At the PBEsol level, MnFeCoNi₅ [Amm2, no. 38] shows a formation energy of -0.1 eV/atom.
According to HSE06, MgTi₃Ir₄ [R-3m, no. 166] has a formation energy of -0.9 eV/atom.
At the LDA level, KMnAs [P4/nmm, no. 129] (keeping the BaMnAs lattice) shows a density of states within about 0.2 eV of the Fermi level of 0.760 states/eV per atom, a spin polarisation near the Fermi level of -33.96 % and a largest spin moment on one atom of 1.912 μB. When unstrained KMnAs (P4/nmm) is measured, the ordered moment is 4.03 μB (powder, for Mn, 14 K, neutron diffraction).
At the r²SCAN level, β-Cu₃Ti shows a density of 7.858 g/cm³, a mean distance to the nearest neighbour of 2.517 Å, a lattice constant a of 4.270 Å, a lattice constant b of 5.385 Å, a lattice constant c of 4.383 Å and a mean distance from the Ti site to its 12 nearest neighbours of 2.620 Å.
According to DD-r2SCANH, lithium cyanide [Pmmn, no. 59] has a calculated band gap of 7.6 eV.
At the r²SCAN level, HfSeH₂ [R3m, no. 160] (remark: doubtful) shows a hole mass (harmonic mean over directions) of 0.918 m_e.
According to PET-OMat-S (machine-learned potential), high-temperature trivanadium pentoxide (under 2.5 GPa pressure) has a volume of 11 Å³/atom. Experimentally, V3O5 (C2/c) at ambient pressure has a volume of 10.17 Å³/atom (diffraction).
According to AK13, cristobalite-type germanium oxide [P4₁2₁2, no. 92] ((100) plane strained biaxially by +1.6%) has a hole mass (harmonic mean over directions) of 3.613 m_e.